{"formula": "MgSiF6", "sg": "Fm-3m", "xc": "PET-MAD-S 1.6 (machine-learned potential)", "ΔHf [eV/atom]": -3.62}
{"formula": "In2ScZn", "sg": "#123", "xc": "HISS", "average DOS within approximately ±0.2 eV of the Fermi level [states/eV per atom]": 0.245, "mean Fermi velocity ⟨vF⟩ [10⁵ m/s]": 10.08}
{"formula": "BaPtSe", "sg": "#194", "xc": "PET-OMAD-S (machine-learned potential)", "remark": "without LO-TO splitting", "top zone-centre optical mode [cm^-1]": 147}
{"formula": "Al2O7Si2", "sg": "#12", "xc": "HSE06", "calculated VBM–CBM gap [eV]": 7.36}
{"formula": "Hf2RhTi", "sg": "#123", "xc": "r²SCAN", "cell volume per atom [Å³/atom]": 18.2}
{"formula": "Cu3Ni3Pt2", "sg": "#69", "xc": "HSEsol", "magnetic moment per atom [μB per atom]": 0.43}
{"formula": "CaClI", "sg": "#12", "xc": "rVV10", "bulk modulus K [GPa]": 18}
{"formula": "GaAl2P3", "sg": "C2221", "xc": "WC", "cell volume per atom [Å³/atom]": 20.7}
{"formula": "HgMgO2", "sg": "#194", "xc": "HSE06", "calculated Eg^dir [eV]": 3.350}
{"formula": "Fr2CaCl4", "sg": "I4/mmm", "xc": "LDA+SOC", "remark": "doubtful", "directional harmonic mean hole mass ⟨1/mh*⟩⁻¹ [m_e]": 1.542}
{"formula": "I2Sr2Te", "sg": "#164", "case": "biaxial ε∥ = +1%, (0001) plane", "xc": "LDA", "calculated Eg^dir [eV]": 3.045}
{"formula": "PbSi3C3Sn", "sg": "Pm", "xc": "HLE17", "average DOS within approximately ±0.2 eV of the Fermi level [states/eV per atom]": 0.309}
{"formula": "vacancy-ordered double perovskite Cl6Rb2Ti", "xc": "PBEsol", "remark": "without LO-TO splitting", "top zone-centre optical mode [cm^-1]": 330}
{"formula": "Ag2AlF6Li", "sg": "#225", "xc": "HSE06+BSE", "binding energy Eb of the lowest-energy direct exciton [eV]": 1.847, "refractive index n at 589 nm with electron-hole interaction": 1.640}
{"formula": "Cd2PbS3", "sg": "#44", "xc": "PBEsol", "remark": "doubtful", "directional harmonic mean hole mass ⟨1/mh*⟩⁻¹ [m_e]": 1.174}
{"formula": "Co2FeGa", "sg": "#225", "xc": "HSE03", "average DOS within approximately ±0.2 eV of the Fermi level [states/eV per atom]": 0.790, "spin polarization near the Fermi level [%]": -67.31, "highest spin magnetic moment among all atomic sites [Bohr magnetons]": 3.230}
{"formula": "KTlI2", "sg": "R3m", "xc": "r²SCAN", "directional harmonic mean hole mass ⟨1/mh*⟩⁻¹ [m_e]": 1.282}
{"formula": "Mg2O3Zn", "sg": "#129", "case": "+3% [100] uniaxial strain", "xc": "vdW-DF2", "cell volume per atom [Å³/atom]": 10.3}
{"formula": "Al6CuIr", "sg": "#123", "xc": "HSE06", "remark": "doubtful: it includes the strain energy of another functional's geometry", "ΔHf [eV/atom]": -0.31}
{"formula": "Al4InP3Sb2", "sg": "#160", "xc": "SCAN0", "calculated VBM–CBM gap [eV]": 1.96}
{"formula": "La2NSc2Sn2", "sg": "#139", "case": "using the La2Sc2Ge2N cell parameters", "xc": "rSCAN", "calculated VBM–CBM gap [eV]": 0.00}
{"formula": "Fe4GeSi3Y2", "sg": "#38", "case": "+2.4% biaxial strain in (001), no Poisson relaxation", "xc": "WC", "average DOS within approximately ±0.2 eV of the Fermi level [states/eV per atom]": 0.762}
{"formula": "BMg3N3", "sg": "#123", "case": "pressurized to 12 GPa", "xc": "r2SCANh", "cell volume per atom [Å³/atom]": 9.8, "measured": "BMg3N3 (P63/mmc) at ambient pressure: volume = 12.46 Å³/atom (diffraction)"}
{"formula": "NbP2", "sg": "#12", "case": "uniaxial ε_[010] = +3.6%, ε⊥ = 0", "xc": "optB88-vdW", "calculated VBM–CBM gap [eV]": 0.00}